Simulation summary

r2SCANh predicts that LiBeAlF6 [No. 149] has a calculated minimum direct band gap of 10.57 eV, a crystallographic density Dx of 3.49 g cm⁻³ and an E_compound − E_competing phases of 172 meV/atom.
r2SCAN+U fit to orders predicts that RbCoF4 [No. 63] (transition: Néel) has a Weiss constant from a fit to ordered spin states of -494 K, a magnon bandwidth from energy mapping of 62 meV and a magnon velocity from energy mapping of 26.4 km/s.
PBEsol, Reuss's bound at 300 K gives ScHfIr8 [No. 38] a BR (300 K, PBEsol) of 292 GPa.
r2SCAN meta-GGA predicts that LiAlSi2O6 [No. 18] has a net magnetic moment μ of 0.00 Bohr magnetons per atom.
r2SCAN meta-GGA gives Y3ScH4 [No. 215] a crystallographic density Dx of 3.95 g cm⁻³, an E_coh per atom of 3.68 eV per atom and a density of states at the Fermi energy of 0.581 per eV per atom.
r2SCAN+rVV10 predicts that RbF [No. 38] has a calculated minimum direct band gap of 6.61 eV. Experiment gives RbF (NaCl structure, Fm-3m) a band gap of 10.3 eV.
HSE06 hybrid DFT predicts that MgGeP2 [No. 26] has a net magnetic moment μ of 0.00 Bohr magnetons per atom.
r2SCAN+U+rVV10 gives NbWI2Cl4 [No. 2] a formation enthalpy of -0.93 eV per atom.
HSE06 hybrid DFT predicts that Zn2SiSe4 [No. 121] has a formation enthalpy of -0.71 eV per atom.
r2SCAN meta-GGA gives CuMoO4-III [No. 2] a largest atomic magnetic moment of 0.65 Bohr magnetons, a magnetization of 0.00 T and an energetic preference for ferromagnetism over the lowest-lying alternative ordering of -22 meV per magnetic atom.
DFT (PBE) gives Li2TlS2 [No. 139] a net magnetic moment μ of 0.00 Bohr magnetons per atom.
DFT (PBE) predicts that Ce3In [No. 221] has a modulus of rigidity of 28.9 GPa and an elastic modulus (E) of 71 GPa.
r2SCAN meta-GGA predicts that alpha-quartz SiO2 has a V/N of 12.6 Å³/atom. Experimentally, it has a volume of 12.56 Å³/atom (diffraction).
mBJ predicts that HfAuAl [No. 216] has a band gap calculated with the modified Becke–Johnson potential of 0.71 eV.
r2SCAN+U gives Ni7O8 [No. 2] a calculated minimum direct band gap of 1.03 eV.
r2SCAN meta-GGA predicts that Mo3B [No. 89] has a net magnetic moment μ of 0.00 Bohr magnetons per atom.
a fit to the RPA's screening (on r2SCAN's bands) predicts that NaGeB3 [No. 6] has a reciprocal screening length of 1.28 Å⁻¹.
r2SCAN meta-GGA gives K4NdPt4 [No. 87] (remark: 4f moments left out) a net magnetic moment μ of 0.00 Bohr magnetons per atom.
HSE06+D3 gives NCl3 [No. 36] a calculated minimum direct band gap of 3.30 eV and a crystallographic density Dx of 2.01 g cm⁻³. When NCl3 (Pnma) is measured, the density is 2.05 g/cm³ (single crystal, measured density).
r2SCAN meta-GGA gives FrCuF3 [No. 15] a crystallographic density Dx of 6.36 g cm⁻³ and an E_compound − E_competing phases of -5 meV/atom.
r2SCAN meta-GGA predicts that U10Si9 [No. 12] has a largest atomic magnetic moment of 0.73 Bohr magnetons, a magnetization of 0.00 T, an absolute spin polarisation at the Fermi level of 0.0 % and an energetic preference for ferromagnetism over the lowest-lying alternative ordering of -6 meV per magnetic atom.
r2SCAN meta-GGA predicts that LiV2Se4 [C2/m] has a largest atomic magnetic moment of 1.59 Bohr magnetons, a magnetization of 0.25 T, an absolute spin polarisation at the Fermi level of 91 % and an energetic preference for ferromagnetism over the lowest-lying alternative ordering of 5 meV per magnetic atom.
HSE06 hybrid DFT predicts that CaMg2P2 [No. 164] has a formation enthalpy of -1.08 eV per atom.
r2SCAN meta-GGA gives LuHfTaO6 [No. 8] a crystallographic density Dx of 10.02 g cm⁻³, an E_compound − E_competing phases of 96 meV/atom and an E_coh per atom of 7.47 eV per atom.